We ran r2SCAN on cubic sodium tantalate (remark: doubtful; without LO-TO splitting) and found that its highest-frequency Γ mode without LO–TO splitting is 594 cm-1. When ordered Cd0.5Zn0.5Se (P63mc) (under biaxial strain of +3% in the (0001) plane, other dimensions fixed) is calculated with PET-OMat-S (machine-learned potential) (remark: without LO-TO splitting), the highest-frequency Γ mode without LO–TO splitting is 208 cm-1. We ran PBEsol on a sheet of platinum diselenide (remark: without LO-TO splitting) and found that its highest-frequency Γ mode without LO–TO splitting is 230 cm-1. When In4PSb3 (Amm2) is calculated with PET-OMat-S (machine-learned potential) (remark: without LO-TO splitting), the highest-frequency Γ mode without LO–TO splitting is 261 cm-1. We ran r²SCAN+rVV10 on rock salt sodium bromide (Fm-3m) ((001) biaxial strain, ε = -1.2%) (remark: doubtful; without LO-TO splitting) and found that its highest-frequency Γ mode without LO–TO splitting is 198 cm-1. Measurements on NaBr (Fm-3m) find a highest zone-centre phonon of 135 cm⁻¹ (film, far-infrared transmission). When Ba2AgAuBi2 (P-6m2) (-2% [0001] uniaxial strain) is calculated with PET-OMat-S (machine-learned potential) (remark: without LO-TO splitting), the highest-frequency Γ mode without LO–TO splitting is 115 cm-1. We ran rev-vdW-DF2 on AgPO3 (R3m) (remark: without LO-TO splitting) and found that its highest-frequency Γ mode without LO–TO splitting is 1167 cm-1. When boron nitride (Fmm2) ((010) biaxial strain, ε = -1.5%) is calculated with GFN1-xTB (tight binding) (remark: without LO-TO splitting), the highest-frequency Γ mode without LO–TO splitting is 1347 cm-1. Experiment gives unstrained BN (hexagonal, AA' stacking, P63/mmc) a highest zone-centre phonon of 1367 cm⁻¹ (infrared spectroscopy). We ran SevenNet-0 (machine-learned potential) on Sr2PbSnO6 (P4/mmm) (remark: without LO-TO splitting) and found that its highest-frequency Γ mode without LO–TO splitting is 684 cm-1. We ran PET-OMAD-S+D3(BJ) (machine-learned potential) on MgCdPI (P3m1) ((0001) biaxial strain, ε = +1%) (remark: without LO-TO splitting) and found that its highest-frequency Γ mode without LO–TO splitting is 382 cm-1. We ran vdW-DF-cx on β-InSe (P63/mmc) (remark: without LO-TO splitting) and found that its highest-frequency Γ mode without LO–TO splitting is 228 cm-1. Measurements on it find a highest zone-centre phonon of 227 cm⁻¹ (micro-Raman at room temperature). We ran LDA on ZrZn3 (Pm-3m) (remark: without LO-TO splitting) and found that its highest-frequency Γ mode without LO–TO splitting is 231 cm-1. We ran PET-OMAD-S (machine-learned potential) on tausonite (STO) (remark: without LO-TO splitting) and found that its highest-frequency Γ mode without LO–TO splitting is 520 cm-1. Experimentally, it has a highest zone-centre phonon of 546 cm⁻¹ (cubic perovskite, earlier experimental reports). When cubic silver(I) oxide is calculated with PET-OMat-S (machine-learned potential) (remark: without LO-TO splitting), the highest-frequency Γ mode without LO–TO splitting is 515 cm-1. Experimentally, it has a highest zone-centre phonon of 540 cm⁻¹ (powder, 300 K, far-infrared absorption). When zinc blende aluminum phosphide (+1.12% shear, axes [110] and [001]) is calculated with GFN1-xTB (tight binding) (remark: without LO-TO splitting), the highest-frequency Γ mode without LO–TO splitting is 372 cm-1. Experiment gives unstrained AlP (sphalerite, F-43m) a zone-centre TO phonon of 439 cm⁻¹ (298 K). When NdFeAuSi3 (P-6m2) is calculated with MACE-MPA-0 (machine-learned potential) (remark: without LO-TO splitting), the highest-frequency Γ mode without LO–TO splitting is 408 cm-1. When LaLuAl2O6 (I-42m) (at 3 gigapascals) is calculated with SevenNet-0 (machine-learned potential) (remark: without LO-TO splitting), the highest-frequency Γ mode without LO–TO splitting is 754 cm-1. We ran PET-OMat-S+D3(BJ) (machine-learned potential) on rhombohedral BTO ((0001) biaxial strain, ε = +1.2%) (remark: without LO-TO splitting) and found that its highest-frequency Γ mode without LO–TO splitting is 526 cm-1. In experiments on unstrained BaTiO3 (R3m), the highest zone-centre phonon is 522 cm⁻¹ (single crystal, Raman scattering). When BaPbSi2O6 (Amm2) is calculated with SevenNet-0 (machine-learned potential) (remark: doubtful: it relaxed to a cell whose proportions differ from the given one's by over 8%; without LO-TO splitting), the highest-frequency Γ mode without LO–TO splitting is 971 cm-1. When cassiterite (tin dioxide) (under biaxial strain of +2% in the (110) plane, other dimensions fixed) is calculated with LDA (remark: without LO-TO splitting), the highest-frequency Γ mode without LO–TO splitting is 710 cm-1. As measured, unstrained SnO2 (rutile, P42/mnm) has a highest zone-centre phonon of 782 cm⁻¹ (single crystal, B2g). When Heusler Ru2FeSi is calculated with r2SCAN (remark: without LO-TO splitting), the highest-frequency Γ mode without LO–TO splitting is 301 cm-1. When TaTi3Si4 (Pmmm) is calculated with PET-OMat-S (machine-learned potential) (remark: without LO-TO splitting), the highest-frequency Γ mode without LO–TO splitting is 381 cm-1. We ran SevenNet-l3i5 (machine-learned potential) on Pt2AgCu5 (Cmmm) (remark: without LO-TO splitting) and found that its highest-frequency Γ mode without LO–TO splitting is 221 cm-1. When Li2SrGeS4 (I-42m) ((001) biaxial strain, ε = -0.8%) is calculated with LDA (remark: without LO-TO splitting), the highest-frequency Γ mode without LO–TO splitting is 416 cm-1.